Simulation summary

| Crystal | Space group | System | Theory | Remark | Result | experimental value |
|---|---|---|---|---|---|---|
| cubic perovskite TiSrO3 | - | - | PBEsol | - | volume per atom 11.8 Å³/atom | volume 11.91 Å³/atom (diffraction) |
| ordered Mg0.6Zn0.4O | R-3m, rhombohedral | +3% strain applied along the [0001] axis | PBE | - | directionally averaged hole effective mass (harmonic mean) 1.177 mₑ; E_strain 7.434 meV per atom; axial stress under uniaxial loading (tensile positive) 8.341 GPa | - |
| Pt2SnSe3S3 | - | ultrathin sheet | r2SCAN+D3(BJ) | doubtful | ionization potential (IP) 6.19 eV | - |
| ordered CdS0.5Se0.375Te0.125 | P3m1, trigonal | - | Stillinger-Weber (force field) | - | volume per atom 26.9 Å³/atom | - |
| WO3 | P1, triclinic | under biaxial strain of -1.5% in the (001) plane | MACE-MPA-0 (machine-learned potential) | doubtful | volume per atom 16.4 Å³/atom | unstrained WO3 (P21/c): volume 13.22 Å³/atom (diffraction) |
| Sn3Cu2Ni6Pd | P-3m1, trigonal | - | optB86b-vdW | doubtful: it includes the strain energy of another functional's geometry | enthalpy of formation -0.19 eV atom⁻¹ | - |
| ordered In0.6Ga0.4P0.4As0.6 | R3m, rhombohedral | - | r2SCAN | - | unit cell dimension a 4.137 angstrom; cell parameter along the c axis 50.78 angstrom; crystal density 5.101 g/cm3; average nearest-neighbor distance ⟨dNN⟩ 2.491 angstrom | - |
| ordered In0.5Al0.5P | P-4m2, tetragonal | -1% strain applied along the [001] axis | PBE0@PBE | - | calculated band gap 2.95 eV | In0.5Al0.5P (zincblende random alloy, F-43m): smallest direct gap 2.6 eV (film, low-temperature optical absorption) |
| ordered Ge0.25Si0.75 | R3m, rhombohedral | under biaxial strain of +3% in the (0001) plane | GFN1-xTB (tight binding) | - | volume per atom 23.5 Å³/atom | - |
| ordered In0.25Ga0.75Se0.625S0.375 | P3m1, trigonal | - | PBE+D3(BJ) | - | unit cell dimension a 3.774 angstrom; cell parameter along the c axis 31.89 angstrom; crystal density 4.808 g/cm3; average nearest-neighbor distance ⟨dNN⟩ 2.476 angstrom; shortest bond length from In to its first coordination sphere 2.508 angstrom; longest center-to-vertex distance in the In coordination polyhedron 2.617 angstrom | - |
| ordered W0.375Mo0.625N | P3m1, trigonal | at p = 4 GPa | r2SCAN | - | volume per atom 10.0 Å³/atom | - |
| ordered Sn0.25Ge0.375Si0.375 | Cm, monoclinic | - | PBEsol | doubtful: the gap is so narrow that the bands may be crossed or inverted | calculated band gap 0.13 eV | - |
| ordered LiTa0.5Nb0.5S3 | R3, rhombohedral | under biaxial strain of -1% in the (0001) plane | PBE | - | effective mass of electrons 0.57 mₑ | - |
| ScGa5N6 | Cm, monoclinic | - | PET-OMat-S (machine-learned potential) | without LO-TO splitting | maximum zone-center phonon frequency (no LO-TO splitting) 679 cm⁻¹ | - |
| ReSSe | - | ultrathin sheet, at the lattice parameters of WSSe | r2SCAN | doubtful | electron work function 4.20 eV | - |
| ordered Sn0.5Si0.5O2 | P-3m1, trigonal | - | LDA | - | enthalpy of formation -2.13 eV atom⁻¹ | - |